Computed values

When Mg3O12TeW2 (P2/c) is calculated with DFT (r2SCAN), the formation energy is -2.37 eV/atom. We ran DFT (r2SCAN) on Ni2Po2Br (R-3m) and found that its resistivity ρ at 300 K is 26.9 μΩ cm. When AgCsO (I4/mmm) is calculated with hybrid DFT (HSE06), the calculated E_g (direct) is 2.76 eV. When ClHgI (Pmc21) is calculated with r²SCAN, of the electrons alone, the birefringence magnitude is 0.424 and the refractive index (RI) is 2.162. We ran r²SCAN+rVV10 on ZnCl2 (Pna21) and found that its V/N is 24.2 Å³ per atom. When ZnCl2 (P21/c) is measured, the volume is 25.33 Å³/atom (diffraction). When ordered CsSn0.5Si0.5H3 (R3m) is calculated with r²SCAN+rVV10, the theoretical density is 3.46 g/cc, the E_compound − E_competing phases is 111 meV atom⁻¹ and the E_coh is 2.55 eV/atom. We ran hybrid DFT (HSE06) on Li2O2Zn (P-4m2) and found that its formation energy is -1.68 eV/atom. We ran DFT (r2SCAN) on O4ScV (P-43m) (remark: without LO-TO splitting) and found that its highest Γ-point phonon frequency is 957 cm^-1. Experimentally, O4ScV (I41/a) has a highest zone-centre phonon of 826.1 cm⁻¹ (powder, Raman).